Calculated properties

Within r²SCAN, CaBiF₅ (P2₁/c) is found to have a calculated band gap of 5.09 eV.
Within HSE06, ZnCr2PaO8 (F222) is found to have a calculated band gap of 2.14 eV.
KPu(PO₄)₂ (C2/m) was studied in HSE06, where its calculated band gap equals 2.14 eV.
Within HSE06, Ba₂NbN₃ (C2/c) is found to have a calculated band gap of 2.93 eV.
Experiment gives NdCuOTe (P4/nmm) a band gap of 2.26 eV (293 K, optical absorption edge). NdCuOTe (P4/nmm) was studied in HSE06 (remark: 4f levels left out), where its calculated band gap equals 2.23 eV.
AgRu₃O₁₂ (R3c) was studied in HSE06, where its calculated band gap equals 0.21 eV.
Within HSE06, ZrTiCr2Fe2 (Cm) is found to have a calculated band gap of 0.00 eV.
CaPdIn3 (Pnma) was studied in r²SCAN, where its calculated band gap equals 0.00 eV.
YPd₃B (P4mm) was studied in r²SCAN, where its calculated band gap equals 0.00 eV.
Co₂Zn (C2/m) was studied in HSE06, where its calculated band gap equals 0.00 eV.
Within HSE06, Hf₃Se₄ (P6₃/m) is found to have a calculated band gap of 0.00 eV.
Within HSE06, C₅H₁₈B₉N (P1̄) is found to have a calculated band gap of 3.69 eV.
In the lab, SrGa2S4 (orthorhombic, Fddd) shows a band gap of 4.4 eV. SrGa₂S₄ (I422) was studied in HSE06, where its calculated band gap equals 3.87 eV.
MgAg₄Zn₂ (I4/mmm) was studied in r²SCAN, where its calculated band gap equals 0.00 eV.
Within r²SCAN, Fe₅Al₂SiB₂ (Pm) is found to have a calculated band gap of 0.00 eV.
TlCuGa₂Br₈ (P3̄) was studied in r2SCAN+rVV10, where its calculated band gap equals 1.83 eV.